crystal  space group  case  method  volume [Å^3/atom]  experimental value
ceria (CeO2)  -  -  DFT (LDA)  12.9  volume = 13.19 Å³/atom (295 K, diffraction)
HgS  P63mc  -  DFT-r2SCAN  26.1  HgS (F-43m): volume = 25.05 Å³/atom (diffraction)
ordered AlP0.75Sb0.25  Amm2  -  DFT-r2SCAN  22.5  -
Hf4AuCu  C2/m  -1% biaxial strain in the (001) plane  DFT-PBEsol  18.9  -
Ge1 Nb1 O8 Si1 Y1  I-4m2  -  DFT (LDA)  11.1  -
Nb1 O3 Sr1  Pm-3m  -  DFT-r2SCAN  13.2  Nb1 O3 Sr1 (Pnma): volume = 13.07 Å³/atom (diffraction)
Sr2AlTaO6  P4/mmm  -  DFT-PBEsol  12.0  -
ordered Si0.25Ge0.75O2  C2/m  -  PET-OMAD-S+D3(BJ) (machine-learned potential)  8.9  -